Computed values

Task: estimate the WC result for Ta<sub>3</sub>Ir<sub>4</sub>Ag in P4/mmm, tetragonal.
Answer: mean density of states in a window of roughly ±0.2 eV centred on E<sub>F</sub> 0.827 states/eV per atom

Task: estimate the rMS-RPBEl result for Ti<sub>2</sub>Fe<sub>3</sub>Al in P4/mmm, tetragonal (+3% strain applied along the [001] axis).
Answer: mean density of states in a window of roughly ±0.2 eV centred on E<sub>F</sub> 0.713 states/eV per atom, strain energy per atom 9.523 meV per atom and uniaxial normal stress (compression negative) 8.990 GPa

Task: estimate the r²SCAN result for Pt6GaSn in Fm-3m.
Answer: a 7.945 Å, D<sub>calc</sub> 18.00 g/cc, average nearest-neighbor distance 2.809 Å, minimum first-shell distance around Pt 2.809 Å and longest Pt–neighbour distance in the first coordination sphere 2.809 Å

Task: estimate the MACE-MPA-0+D3(BJ) (machine-learned potential) result for Ba<sub>4</sub>ZrSn<sub>2</sub>RuO<sub>12</sub> in R-3m, rhombohedral.
Answer: wavenumber of the lowest-lying optical phonon at the Brillouin zone centre (negative if imaginary) -83.55 cm⁻¹

Q: What does evGW0@PBEsol give for orthorhombic-I ZrO2 in Pbca (+1.6% biaxial strain in the (001) plane)?
A: The theoretical minimum direct band gap is 5.527 eV.
Measurements on unstrained ZrO2 (monoclinic, P21/c) find a smallest direct gap of 5.3 eV (electron energy loss spectroscopy).

Q: What does GGA-PBEsol give for Sc<sub>3</sub>CoCu<sub>2</sub> in P4/mmm, tetragonal (constrained to the Sc<sub>3</sub>CoAu<sub>2</sub> lattice)?
A: The total magnetic moment per atom is 0.08 μ_B/atom.

Task: estimate the GGA-PBEsol result for kesterite Ag<sub>2</sub>ZnSiS<sub>4</sub>.
Answer: ΔH<sub>f</sub> -0.51 eV/atom

Task: estimate the GGA-PBEsol result for LaCuNb<sub>2</sub>O<sub>7</sub>Br in P4/mmm, tetragonal.
Answer: ΔH<sub>f</sub> -2.52 eV/atom

Q: What does HSE06+BSE give for dizinc pyrophosphate (Zn<sub>2</sub>P<sub>2</sub>O<sub>7</sub>) in P2<sub>1</sub>/c, monoclinic?
A: The RI at 589 nm (incl. excitons) is 1.752.

Q: What does GGA-PBEsol give for MoSiGe in P3212 (-0.75% biaxial strain in the (11-20) plane)?
A: The cell volume per atom is 13.9 Å³/atom.

Q: What does PET-MAD-S 1.6 (machine-learned potential) give for RbGaHf<sub>2</sub>O<sub>6</sub> in P4/mmm, tetragonal (under 10 GPa pressure)?
A: The cell volume per atom is 13.7 Å³/atom.

Q: What does r²SCAN give for RuCuAl<sub>4</sub> in P4/mmm, tetragonal?
A: The a is 4.113 Å, the cell length c is 5.778 Å, the D<sub>calc</sub> is 4.631 g/cc, the average nearest-neighbor distance is 2.510 Å, the minimum first-shell distance around Al is 2.509 Å and the longest Al–neighbour distance in the first coordination sphere is 2.517 Å.